First-principles data

With DFT (LDA), we obtain for an antimony dopant on a tellurium site in ordered Hf0.5Zr0.5Se1.5Te0.5 in P3m1 (substitution level 1/4) a DOS within ~0.4 eV of EF of 0.252 states/eV per atom.
With DFT-r2SCAN, we obtain for a sheet of Sn2Ge2Te5Se3 a DOS within ~0.4 eV of EF of 0.391 states/eV per atom and an enthalpy of mixing from the two-dimensional end members SnGeSe4 and SnGeTe4 of the same structure type of 33.60 meV atom⁻¹.
Calculations on MoHfN2 in P-6m2 with revPBE yield a DOS within ~0.4 eV of EF of 0.542 states/eV per atom.
Calculations on TiGaAl in I41md with DFT (LDA) yield a DOS within ~0.4 eV of EF of 0.425 states/eV per atom.
With DFT-PBE, we obtain for GaZr2 in I4/mcm a DOS within ~0.4 eV of EF of 1.023 states/eV per atom.
With DFT-PBE, we obtain for RuNi3GeSi in Pmn21 (remark: doubtful) a DOS within ~0.4 eV of EF of 0.586 states/eV per atom.
Calculations on AlMn2V in Fm-3m with DFT-r2SCAN (remark: doubtful) yield a DOS within ~0.4 eV of EF of 0.432 states/eV per atom, a spin polarization P close to the Fermi level of 14.92 % and a maximum spin magnetic moment on a single atom of 3.326 Bohr magnetons. In the lab, AlMn2V (Fm-3m) shows an ordered moment of 1.5 μB (for Mn, give or take 0.3, by neutron diffraction).
Calculations on a sheet of HfTiSe4 with MS2 (remark: doubtful: the average over energy may be far from the value at the Fermi level itself, and can even change the other way) yield a DOS within ~0.4 eV of EF of 0.127 states/eV per atom.
Calculations on a neutral iridium vacancy in CoIrRu in P3m1 (27-atom supercell) with DFT-r2SCAN yield a DOS within ~0.4 eV of EF of 1.094 states/eV per atom, a spin polarization P close to the Fermi level of -16.99 % and a maximum spin magnetic moment on a single atom of 1.932 Bohr magnetons.
With DFT-PBEsol, we obtain for a freestanding sheet of Ta3Se4S2 a DOS within ~0.4 eV of EF of 0.456 states/eV per atom.
Calculations on a neutral Se-on-S antisite (next to 3 Ta) in TaMoS2Se2 in P3m1 (24-atom cell) with optB88-vdW (remark: doubtful) yield a DOS within ~0.4 eV of EF of 0.353 states/eV per atom.
With PBE+rVV10L, we obtain for a tantalum dopant on a molybdenum site in MoTiSi in Ima2 (25% Ta doping) a DOS within ~0.4 eV of EF of 0.731 states/eV per atom.
Calculations on Nb in Im-3m with WC yield a DOS within ~0.4 eV of EF of 1.399 states/eV per atom.
Calculations on fluorite-type cobalt disilicide with DFT-r2SCAN yield a DOS within ~0.4 eV of EF of 0.333 states/eV per atom.
Calculations on a neutral silicon vacancy (5-fold site) in Ir2CeSi2 in P4/nmm (30-atom supercell) with DFT-r2SCAN yield a DOS within ~0.4 eV of EF of 0.834 states/eV per atom, a spin polarization P close to the Fermi level of 37.03 % and a maximum spin magnetic moment on a single atom of 0.639 Bohr magnetons.
Calculations on MAX-phase Ti2CGa with MS2 yield a DOS within ~0.4 eV of EF of 0.361 states/eV per atom.
Calculations on the (010) surface of MnP-type PdGe in Pnma (7.1 Å film) with DFT-r2SCAN yield a DOS within ~0.4 eV of EF of 0.403 states/eV per atom.
With DFT-r2SCAN, we obtain for a germanium dopant on an arsenic site in CuZrSiAs in P4/nmm (substitution level 1/8) a DOS within ~0.4 eV of EF of 0.180 states/eV per atom.
Calculations on Cl substituting for O (4-fold site) in SrRuO3 in Imma (16.7% Cl) with DFT-PBE yield a DOS within ~0.4 eV of EF of 0.542 states/eV per atom, a spin polarization P close to the Fermi level of -35.94 %, a total magnetization of the cell of 2.804 Bohr magnetons and a maximum spin magnetic moment on a single atom of 1.000 Bohr magnetons.
With MS2, we obtain for Si4GeCSn2 in Cm a DOS within ~0.4 eV of EF of 0.094 states/eV per atom.
With DFT-PBE, we obtain for neutral antisite tantalum on the aluminum sublattice (next to 8 Al, 3 Nb and 1 Ta) in ordered Ta0.5Nb0.5Al3 in C2/m (24-atom supercell) a DOS within ~0.4 eV of EF of 0.310 states/eV per atom.
With DFT-PBEsol, we obtain for Bi substituting for Mo (site 1 of 2) in WMo3N4 in P-3m1 (8.33% Bi) a DOS within ~0.4 eV of EF of 0.412 states/eV per atom.
With DFT (LDA), we obtain for Te substituting for S (site 2 of 4) in NbW2SnS8 in P-6m2 (1 in 24) a DOS within ~0.4 eV of EF of 0.257 states/eV per atom.
Calculations on neutral antisite aluminum on the gallium sublattice in AlGaAu in I-4m2 ((001)-oriented, in-plane biaxial strain of +4.5%, supercell size 24 atoms) with rev-vdW-DF2 yield a DOS within ~0.4 eV of EF of 0.298 states/eV per atom.